## WMoS4 in P-6m2, neutral H interstitial, 24-atom cell
HSE06+D3(BJ) results
calculated widest gap near the Fermi level: 0.810 eV
calculated gap between filled and empty levels: 0.000 eV
measured: undoped WMoS4 (alloy, P63/mmc): band gap 1.4 eV (photoluminescence at ambient conditions)